CsCl-type RbBr, using the CsBr cell parameters; PBE0; calculated energy band gap: 5.58 eV; vs lab value: unstrained RbBr (rocksalt, Fm-3m): band gap 7.4 eV
zinc-blende ZnSe in F-43m; HSE06@PBE; calculated energy band gap: 2.37 eV; vs lab value: band gap 2.58 eV (298 K, direct)
LiI in P63/mmc; HSE; calculated energy band gap: 5.27 eV; vs lab value: LiI (NaCl structure, Fm-3m): band gap 6.1 eV
antifluorite Na$_{2}$Se, (110) biaxial strain, ε = +2%; GW (G₀W₀@PBE); calculated energy band gap: 3.46 eV
NaNbS2 in P63/mmc, -1.5% uniaxial strain along [0001], other dimensions held; PBE0@PBE; calculated energy band gap: 1.67 eV
TiZr$_{2}$TaN$_{4}$ in P4/mmm, using the HfZr$_{2}$TiN$_{4}$ cell parameters; r²SCAN; calculated energy band gap: 0.00 eV
MgAgSb in F-43m, at 1.5 GPa; LDA; calculated energy band gap: 0.00 eV; vs lab value: MgAgSb (I-4c2) at ambient pressure: band gap 0.16 eV (estimate from experiment)
2H-ZnS; GW (G₀W₀@PBE); calculated energy band gap: 3.46 eV; vs lab value: band gap 3.91 eV (2H, 2 K, gap at Gamma)
ZnCdC2O6 in R-3; HSE06@PBE; calculated energy band gap: 5.27 eV
rocksalt BaSe; HSE06@PBE; calculated energy band gap: 2.71 eV; vs lab value: band gap 3.7 eV
Hf$_{2}$TaC$_{3}$ in P$\bar{3}$m1, using the TaNb$_{2}$C$_{3}$ cell parameters; GGA-PBEsol; calculated energy band gap: 0.00 eV
CuAu-ordered Ga$_{0.5}$Al$_{0.5}$As, -3.6% axial strain in the [001] direction; PBE+D3(BJ); calculated energy band gap: 0.93 eV
V in Im$\bar{3}$m, +1% axial strain in the [001] direction; GGA-PBEsol; calculated energy band gap: 0.00 eV; vs lab value: unstrained V (Im-3m): band gap 0 eV (a metal, no gap)
BP in Fm$\bar{3}$m; HSE03; calculated energy band gap: 0.00 eV; vs lab value: BP (F-43m): band gap 2.1 eV
GaP, (001) biaxial strain, ε = -0.8%; GW (G₀W₀@LDA); calculated energy band gap: 2.16 eV; vs lab value: unstrained GaP (zinc blende, F-43m): band gap 2.34 eV (10 K)
pyrite-type RuS$_{2}$ in Pa$\bar{3}$; HSE; calculated energy band gap: 1.55 eV; vs lab value: band gap 1.3 eV (single crystal, optical)